MgInAlO4 in R3m, (11-20) surface, 8.3 Å film by PBE0 => E_vac − E_VBM 7.07 eV
orthorhombic Al1 As2 In2 Sb1 in Imm2, No. 44, (100) facet, 4.4 Å film by PBE+D3 => E_vac − E_VBM 5.09 eV
monoclinic ordered SnS1.5Se0.5 in Cm, No. 8, 2D form, 2 layers by LDA (remark: doubtful) => E_vac − E_VBM 6.28 eV
wurtzite GaAs, (10-10) facet, 3.5 Å film by PBE => E_vac − E_VBM 5.23 eV [experiment: GaAs (F-43m): ionisation energy 5.5 eV (photoemission threshold)]
GaS in P-6m2, sheet, 3 layers by PBE+D3(BJ) => E_vac − E_VBM 5.82 eV [experiment: GaS (P63/mmc): ionisation energy 6.5 eV]
YPtBi in F-43m, (110) surface, 11.9 Å film by HSE06 (remark: doubtful: the step to a band edge, which was taken from another method's bands, may not hold here) => E_vac − E_VBM 3.82 eV
Ga3As2Sb in Imm2, (010) surface, 12.3 Å film by PBEsol => E_vac − E_VBM 4.55 eV
Sr1 Te1, (001) thin film, about 13 Å thick, with Ca for the outermost Sr by r2SCAN => E_vac − E_VBM 5.12 eV
rhombohedral Cd1 S1 Se1 Zn1 in R3m, No. 160, (11-20) facet, 8.1 Å film by PW91 => E_vac − E_VBM 5.90 eV
O2 Ti1, (001) thin film, about 9 Å thick, with S for the outermost O by HSE06 => E_vac − E_VBM 7.88 eV
rhombohedral Na1 Sb1 Se1 Te1 in R3m, No. 160, (11-20) facet, 4.2 Å film by PBEsol => E_vac − E_VBM 4.51 eV
orthorhombic Pb1 S1 Sn1 Te1 in Pmmn, No. 59, (100) facet, 8.7 Å film by PBEsol => E_vac − E_VBM 4.24 eV
trigonal Mo1 S1 Se1 in P-3m1, No. 164, 2D form, 1 layer by optB88-vdW (remark: doubtful) => E_vac − E_VBM 6.25 eV
ZrTiO4 in I-4m2, (100) surface, 3.9 Å film by PBE => E_vac − E_VBM 7.18 eV
orthorhombic ordered W0.5Mo0.5Te2 in Pmma, No. 51, 2D form, 1 layer by HSE06@PBE => E_vac − E_VBM 4.86 eV
YCl3 in C2/m, sheet, 1 layer by PBE+D3(BJ) => E_vac − E_VBM 8.34 eV
hexagonal C2 Si1 Zr1 in P63mc, No. 186, (11-20) facet, 8.3 Å film by PBE => E_vac − E_VBM 3.69 eV
tetragonal Pb3 Se2 Te1 in I4/mmm, No. 139, (110) facet, 9.3 Å film by PBE => E_vac − E_VBM 4.31 eV
K3Cl2Br in Immm, (001) surface, 13.8 Å film by PBE0@PBE => E_vac − E_VBM 7.08 eV
cubic Na2 S1 in Fm-3m, No. 225, (110) facet, 6.8 Å film by HSE06@PBE => E_vac − E_VBM 5.25 eV
SnPb3Se2Te2 in C2/m, (100) surface, 21.6 Å film by HSE06@PBE => E_vac − E_VBM 4.08 eV
rhombohedral Sb1 Sc1 Se1 Te2 in R3m, No. 160, 2D form, 1 layer by PBE+D3(BJ) (remark: doubtful) => E_vac − E_VBM 5.68 eV
CaHgF2I2 in R-3m, (11-20) surface, 7.8 Å film by PBEsol => E_vac − E_VBM 6.27 eV
hexagonal S2 W1 in P63/mmc, No. 194, 2D form, 3 layers by PBE+D3(BJ) => E_vac − E_VBM 5.14 eV [experiment: S2 W1 (R3m): ionisation energy 5.74 eV (film, 1 layer)]